At the DFT-PBEsol level, fluorite-type purple gold (ε = +1.5% along [001], all other strain components zero) shows a lowest zone-center optical phonon frequency (negative if imaginary) of 221.3 1/cm.
According to PBE+D3(BJ), WMo3S6Se2 [Pm] (-1% uniaxial strain along [010]) has a calculated smallest valence-to-conduction band gap at the same k-point of 1.271 eV.
According to PBE+U, Cr1 O7 Ta2 [Cm, monoclinic] has a magnetic moment of 0.20 μ_B/atom.
At the GFN1-xTB (tight binding) level, In3PAs2 [C222] shows a volume per atom of 27.5 Å³ per atom.
According to DFT-PBEsol, Al3 Co2 Fe1 Ni2 [I4mm, tetragonal] (uniaxial strain ∥ [100]: -0.8%) has a mean density of states in a window of roughly ±0.2 eV centred on EF of 0.590 states/eV per atom, a spin polarization ratio near the Fermi energy of -25.23 %, a highest spin moment of any atom of 2.758 Bohr magnetons, an elastic strain energy of 0.718 meV per atom and a σ (uniaxial, tension positive) of -1.966 GPa.
At the PBE+U level, Al3 Gd1 Pt2 [P6/mmm, hexagonal] shows a formation energy from the elements of -1.01 eV per atom.
At the DFT-PBE level, Ge3 N8 Sn3 [R3, rhombohedral] shows an a-axis lattice constant of 10.19 angstrom, a cell parameter along the c axis of 6.312 angstrom, a mass density of 6.028 g/cc and an average nearest-neighbor distance of 1.910 angstrom.
Experiment gives CaMgSi (Pnma) a = 7.476, b = 4.426, c = 8.301 Å (powder XRD, on the paper's own axes). At the DFT-PBE level, calcium magnesium silicide (CaMgSi) [Pnma, orthorhombic] (uniaxial strain ∥ [001]: +1.6%) shows an a-axis lattice constant of 7.451 angstrom, a b of 4.418 angstrom, a cell parameter along the c axis of 8.428 angstrom, a mass density of 2.214 g/cc, an average nearest-neighbor distance of 2.873 angstrom and a distance from silicon to the closest atom in its first coordination shell of 2.753 angstrom.
At the DFT-PBEsol level, Co1 Cu1 La2 Sb4 [P-4m2, tetragonal] shows a volume per atom of 23.8 Å³ per atom.
According to DFT-PBE, Hf1 O8 Si2 Sn1 [I-4, tetragonal] (remark: doubtful: it includes the strain energy of another functional's geometry) has a formation energy from the elements of -2.48 eV per atom.
According to PET-OMAD-S (machine-learned potential), Al1 As1 Ga2 Sb2 [P3m1, trigonal] (remark: without LO-TO splitting) has a highest Γ-point phonon frequency of 351 1/cm.
When unstrained AlP (F-43m) is measured, the zone-centre TO phonon is 13.2 THz. At the PET-OMat-S (machine-learned potential) level, zinc-blende AlP [F-43m] (-2% biaxial strain in the (110) plane) (remark: without LO-TO splitting) shows a highest Γ-point phonon frequency of 445 1/cm.
According to DFT-r2SCAN, yttrium scandate (YScO3) [R-3c, rhombohedral] (remark: without LO-TO splitting) has a highest Γ-point phonon frequency of 704 1/cm.
According to PBE+D3(BJ), Ga1 Ge1 Sb3 Sn1 Te8 [Pm, monoclinic] (uniaxial strain ∥ [010]: -1.2%) has a mean density of states in a window of roughly ±0.4 eV centred on EF of 0.394 states/eV per atom and a σ (uniaxial, tension positive) of -0.556 GPa.
At the PBE+D3 level, Ba1 I2 Li4 Se2 [P4/mmm, tetragonal] shows a Debye temperature from elastic constants of 179.7 K.
According to LAK, As1 Ga1 In2 Y2 [Amm2, orthorhombic] (under an applied pressure of 0.5 GPa) has a calculated E_gap of 0.00 eV.
According to DFT-PBE, Al3 N8 Ta3 [R-3m, rhombohedral] (fixed Al3V3N8 cell) has a calculated E_gap of 1.11 eV.
According to MACE-MPA-0 (machine-learned potential), Ag2 K3 O2 Rb3 [Pmmm, orthorhombic] has a G_Hill of 10.28 GPa, an isotropic Young's modulus in the Voigt–Reuss–Hill (VRH) scheme of 24.49 GPa and a relative energy vs. P-4m2 ordering of -1.393 meV per atom.
According to DFT-PBEsol, Ag1 Cu1 In1 [P3m1, trigonal] has a mass density of 9.310 g/cc, an average nearest-neighbor distance of 2.688 angstrom, an a-axis lattice constant of 2.999 angstrom, a cell parameter along the c axis of 6.555 angstrom and a mean distance d_avg of the 12 nearest atoms from the In site of 2.926 angstrom.
At the DFT-PBE level, BaSrScNbO6 [P4/nmm] (-3.6% uniaxial strain along [110]) shows an average lateral strain of 0.861 %.
At the DFT-PBEsol level, Hf2 N4 Ti1 Zr1 [P2/m, monoclinic] ((001) in-plane biaxial strain of +2%) shows an a-axis lattice constant of 5.561 angstrom, a b of 3.221 angstrom, a cell parameter along the c axis of 5.391 angstrom, a mass density of 10.12 g/cc, an average nearest-neighbor distance of 2.238 angstrom and a distance from hafnium to the closest atom in its first coordination shell of 2.231 angstrom.
At the HSE06@PBE level, C1 O2 Sn2 [I-4m2, tetragonal] (under an applied pressure of 1.5 GPa) shows a calculated smallest valence-to-conduction band gap at the same k-point of 1.401 eV.
According to DFT-PBE, Al1 Ga3 P4 [R3m, rhombohedral] (under an applied pressure of 1.5 GPa) has a hole eff. mass (directional harmonic avg.) of 0.264 m_0.
According to SevenNet-0 (machine-learned potential), 2H delafossite AuAlO2 ((0001) in-plane biaxial strain of -0.5%) has an elastic strain energy of 0.509 meV per atom and an average in-plane stress (σxx + σyy)/2 (tensile > 0) of -1.423 GPa.
According to DFT-PBEsol, Cd1 Mn1 Se2 [R-3m, rhombohedral] ((0001) in-plane biaxial strain of +2.4%) has a perpendicular strain ε⊥ along the (0001) normal of -2.348 %.
According to DFT-PBEsol, a sheet of FeBr2 has a mean density of states in a window of roughly ±0.2 eV centred on EF of 0.868 states/eV per atom, a spin polarization ratio near the Fermi energy of -100 % and a highest spin moment of any atom of 3.450 Bohr magnetons.
According to RPBE, a sheet of BiOI has an electron affinity of 4.37 eV.
According to PBE+U, Cs1 F5 Mn1 Rb2 [P4/mbm, tetragonal] has a formation energy from the elements of -2.86 eV per atom.
At the PET-OMAD-S (machine-learned potential) level, C1 Hf1 N2 Ti2 [P3m1, trigonal] shows a formation energy from the elements of -1.63 eV per atom.
According to DFT-PBE, Ge1 O4 W1 [Pnna, orthorhombic] (ε_biax = +1% in the (010) plane, all other strains zero) has an elastic strain energy of 1.025 meV per atom and an average in-plane stress (σxx + σyy)/2 (tensile > 0) of 1.573 GPa.
According to HSE06@PBE, a nanosheet of Ga4 In2 S3 Se3 (uniaxial ε = +6% along the shortest lattice translation) (remark: doubtful) has an ionization potential (IP) of 6.36 eV.
According to DFT-PBE, a nanosheet of Ga2 Se1 Te1 (-0.5% equibiaxial in-plane strain) has an elastic strain energy of 0.531 meV per atom and an average in-plane stress (tensile positive) of -0.384 N/m.